First-principles data

Experiment gives unstrained ZnS (F-43m) a highest zone-centre phonon of 276.9 cm⁻¹ (inelastic neutron scattering at room temperature). Within GGA-PBEsol, wurtzite zinc(II) sulfide in P6_3mc (uniaxially strained by -3% along [11-20], zero transverse strain) (remark: without LO-TO splitting) is found to have a maximum zone-center phonon frequency (no LO-TO splitting) of 349 cm⁻¹.
Within PET-OMAD-S (machine-learned potential), HfNbSiGe in Pmm2 (remark: without LO-TO splitting) is found to have a maximum zone-center phonon frequency (no LO-TO splitting) of 392 cm⁻¹.
Within MACE-MPA-0 (machine-learned potential), Li2TaNbO6 in Fm-3m (remark: without LO-TO splitting) is found to have a maximum zone-center phonon frequency (no LO-TO splitting) of 957 cm⁻¹.
Within PET-OMat-S (machine-learned potential), In4PAs3 in Pmm2 (+2.4% biaxial strain in the (001) plane) (remark: without LO-TO splitting) is found to have a maximum zone-center phonon frequency (no LO-TO splitting) of 280 cm⁻¹.
Within SevenNet-0 (machine-learned potential), InGa2AlSe6 in Cm (remark: doubtful: it relaxed to a cell whose proportions differ from the given one's by over 8%; without LO-TO splitting) is found to have a maximum zone-center phonon frequency (no LO-TO splitting) of 377 cm⁻¹.
Within PET-OMAD-S (machine-learned potential), AlB2-type vanadium diboride (remark: without LO-TO splitting) is found to have a maximum zone-center phonon frequency (no LO-TO splitting) of 932 cm⁻¹.
WMoO6 in P4mm (-2.4% biaxial strain in the (001) plane) was studied in PET-OMat-S (machine-learned potential) (remark: without LO-TO splitting), where its maximum zone-center phonon frequency (no LO-TO splitting) equals 1041 cm⁻¹.
Experimentally, SiC (3-layer polytype, F-43m) has a highest zone-centre phonon of 795 cm⁻¹ (Raman). Within BLYP, SiC (carborundum) in Pmma (remark: without LO-TO splitting) is found to have a maximum zone-center phonon frequency (no LO-TO splitting) of 964 cm⁻¹.
Within SevenNet-0 (machine-learned potential), Cd3Ga2SiO8 in Cm (remark: without LO-TO splitting) is found to have a maximum zone-center phonon frequency (no LO-TO splitting) of 738 cm⁻¹.
Within MACE-MPA-0 (machine-learned potential), L12 MgAg3 in Pm-3m (remark: without LO-TO splitting) is found to have a maximum zone-center phonon frequency (no LO-TO splitting) of 195 cm⁻¹.
Sn4C3Ge in P-43m was studied in SevenNet-0 (machine-learned potential) (remark: without LO-TO splitting), where its maximum zone-center phonon frequency (no LO-TO splitting) equals 530 cm⁻¹.
SnPb6SeTe6 in R3m was studied in PET-OMAD-S (machine-learned potential) (remark: without LO-TO splitting), where its maximum zone-center phonon frequency (no LO-TO splitting) equals 133 cm⁻¹.
As measured, Si0.5Ge0.5 (diamond-type random alloy, Fd-3m) has a highest zone-centre phonon of 490 cm⁻¹ (film, 300 K, Raman scattering). ordered Si0.5Ge0.5 in R-3m was studied in GFN1-xTB (tight binding) (remark: without LO-TO splitting), where its maximum zone-center phonon frequency (no LO-TO splitting) equals 435 cm⁻¹.
Within SevenNet-l3i5 (machine-learned potential), MgHgSe2 in P3m1 (-2.25% uniaxial strain along [1-100], other dimensions held) (remark: without LO-TO splitting) is found to have a maximum zone-center phonon frequency (no LO-TO splitting) of 261 cm⁻¹.
Within PET-OMat-S (machine-learned potential), CaMoSe2Cl in I-4m2 (remark: without LO-TO splitting) is found to have a maximum zone-center phonon frequency (no LO-TO splitting) of 269 cm⁻¹.
Within GGA-PBEsol, Cu2In2S3Se in C2 (remark: without LO-TO splitting) is found to have a maximum zone-center phonon frequency (no LO-TO splitting) of 311 cm⁻¹.
Measurements on Ge0.25Si0.75 (diamond-type random alloy, Fd-3m) find a highest zone-centre phonon of 502 cm⁻¹ (film, 300 K, Raman scattering). Within GGA-PBE, ordered Ge0.25Si0.75 in P3m1 (under biaxial strain of -1.2% in the (0001) plane) (remark: without LO-TO splitting) is found to have a maximum zone-center phonon frequency (no LO-TO splitting) of 497 cm⁻¹.
GaAl2BSb4 in Pm was studied in MACE-MPA-0+D3(BJ) (machine-learned potential) (remark: without LO-TO splitting), where its maximum zone-center phonon frequency (no LO-TO splitting) equals 442 cm⁻¹.
Within PET-OMAD-S (machine-learned potential), TaNb3As2Bi2 in Cm (remark: without LO-TO splitting) is found to have a maximum zone-center phonon frequency (no LO-TO splitting) of 277 cm⁻¹.
Within PET-MAD-S 1.6 (machine-learned potential), Mg2AgCd in Fm-3m (8 GPa) (remark: without LO-TO splitting) is found to have a maximum zone-center phonon frequency (no LO-TO splitting) of 273 cm⁻¹.
Within GGA-PBE, Ru5Pt in P-6m2 (remark: without LO-TO splitting) is found to have a maximum zone-center phonon frequency (no LO-TO splitting) of 258 cm⁻¹.
VNi2AlO6 in R3 was studied in MACE-MPA-0 (machine-learned potential) (remark: without LO-TO splitting), where its maximum zone-center phonon frequency (no LO-TO splitting) equals 748 cm⁻¹.
Within SevenNet-0 (machine-learned potential), KGaF4 in I4/mcm (remark: without LO-TO splitting) is found to have a maximum zone-center phonon frequency (no LO-TO splitting) of 576 cm⁻¹.
Within GGA-PBEsol, LiAlS2 (lithium aluminum disulfide) in P3m1 (remark: without LO-TO splitting) is found to have a maximum zone-center phonon frequency (no LO-TO splitting) of 562 cm⁻¹.
Measurements on unstrained SrTiO3 (cubic perovskite, Pm-3m) find a highest zone-centre phonon of 544 cm⁻¹ (single crystal, 300 K, infrared ellipsometry). Within r²SCAN, SrTiO3 in Amm2 (-0.8% uniaxial strain along [100]) (remark: without LO-TO splitting) is found to have a maximum zone-center phonon frequency (no LO-TO splitting) of 553 cm⁻¹.
AgLiZnS2 in I-4m2 was studied in PET-OMat-S (machine-learned potential) (remark: without LO-TO splitting), where its maximum zone-center phonon frequency (no LO-TO splitting) equals 438 cm⁻¹.
Co4HfNbSi4 in Cmmm was studied in PET-OMat-S (machine-learned potential) (remark: without LO-TO splitting), where its maximum zone-center phonon frequency (no LO-TO splitting) equals 516 cm⁻¹.
As measured, ZrGeO4 (I41/a) has a highest zone-centre phonon of 802 cm⁻¹ (powder, Raman spectroscopy). ZrGeO4 in P-4m2 was studied in MACE-MPA-0 (machine-learned potential) (remark: without LO-TO splitting), where its maximum zone-center phonon frequency (no LO-TO splitting) equals 670 cm⁻¹.
InGaPSb in Pmm2 was studied in DFT-LDA (remark: without LO-TO splitting), where its maximum zone-center phonon frequency (no LO-TO splitting) equals 310 cm⁻¹.
NbSiC2 in P3m1 was studied in PET-OMat-S (machine-learned potential) (remark: without LO-TO splitting), where its maximum zone-center phonon frequency (no LO-TO splitting) equals 758 cm⁻¹.
Within GGA-PBEsol, LuCuNCl in P3m1 (remark: without LO-TO splitting) is found to have a maximum zone-center phonon frequency (no LO-TO splitting) of 637 cm⁻¹.
Within MACE-MPA-0 (machine-learned potential), Nb4TiN5 in I4/mmm (remark: without LO-TO splitting) is found to have a maximum zone-center phonon frequency (no LO-TO splitting) of 546 cm⁻¹.